Within rev-vdW-DF2, tolbachite (Cl2Cu) is found to have a lattice parameter a of 6.839 Å, a length of lattice vector b of 3.316 Å, a c-axis lattice parameter of 6.531 Å, a crystal density of 3.472 g/cm3, a mean NN distance of 2.286 Å and a ∠(a, c) of the conventional cell of 119.8 deg. Measurements on it find a = 6.897, b = 3.296, c = 6.816 Å (monoclinic layered, 293 K, x-ray powder diffraction, on the paper's own axes) and a density of 3386 kg/m³ (298 K).

Within DFT (PBE), Te2W in Pa-3 is found to have a density of states within about 0.4 eV of the Fermi energy of 1.282 states/eV per atom.

NbS4Te4W3 in P3m1 (under biaxial strain of +1.2% in the (0001) plane) was studied in PBE+D3(BJ) (remark: doubtful), where its density of states within about 0.4 eV of the Fermi energy equals 0.250 states/eV per atom.

Ge2Pt3SiTi3 in P3m1 ((0001) in-plane biaxial strain of +1%, no out-of-plane cell relaxation) was studied in DFT (PBE), where its strain energy per atom equals 3.950 meV per atom and its average in-plane normal stress (+ tensile, − compressive) equals 3.498 GPa.

Within DFT (r2SCAN), antifluorite GeMg2 in Fm-3m is found to have a calculated band-gap energy of 0.43 eV. Measurements on GeMg2 (Fm-3m) find a band gap of 0.55 eV (polycrystal, thermal gap, extrapolated to 0 K).

Co3Na7O12V2 in C2 was studied in DFT (r2SCAN), where its max. atomic spin moment ms equals 2.650 μ_B.

Au6AsPO8 in P23 was studied in DFT (PBEsol), where its average volume per atom equals 14.0 Å³ per atom.

A free-standing 2D crystal of Cl2N2SnZr (+2% in-plane biaxial strain) was studied in DFT (PBEsol), where its strain energy per atom equals 8.078 meV per atom and its average in-plane stress σ2D (+ tensile, − compressive) equals 3.518 N/m.

BiCl6Rb2Tl in Fm-3m was studied in HSE06@PBE, where its calculated Eg (direct) equals 2.375 eV.

Within DFT (PBE), MgAgAs-type AuLuSn is found to have a lattice parameter a of 6.658 Å, a crystal density of 11.04 g/cm3, a mean NN distance of 2.883 Å, a minimum first-shell coordination distance d_min of Au of 2.883 Å and a maximum first-shell Au–neighbour separation r_max of 2.883 Å. In experiments on it, a = 6.565 Å (MgAgAs type).

Within MACE-MPA-0+D3(BJ) (machine-learned potential), HfO6SnSr2 in P4/m (under biaxial strain of +2% in the (001) plane) is found to have an average volume per atom of 14.0 Å³ per atom.

Within DFT (r2SCAN), Ti3C2Ge in P63/mmc (-1% uniaxial strain along [1-100]) is found to have a density of states within about 0.4 eV of the Fermi energy of 0.297 states/eV per atom.

Within DFT (PBE), BiO3Ru in R3c is found to have a lattice parameter a of 5.796 Å, a c-axis lattice parameter of 12.73 Å, a crystal density of 9.631 g/cm3, a mean NN distance of 2.129 Å, a minimum first-shell coordination distance d_min of O of 2.067 Å and a maximum first-shell O–neighbour separation r_max of 2.079 Å.

NbSe6Sr2Ti in P4/mmm was studied in SevenNet-0 (machine-learned potential), where its minimum optical phonon frequency ω_min at the Γ point (imaginary modes negative) equals -90.03 1/cm.

GeO6Si2 in C222 (+1% uniaxial deformation along [010]) was studied in rigid-ion Morse (force field), where its average volume per atom equals 14.9 Å³ per atom.

Ge2SbScTe5 in P3m1 was studied in DFT (LDA), where its calculated Eg (direct) equals 0.422 eV.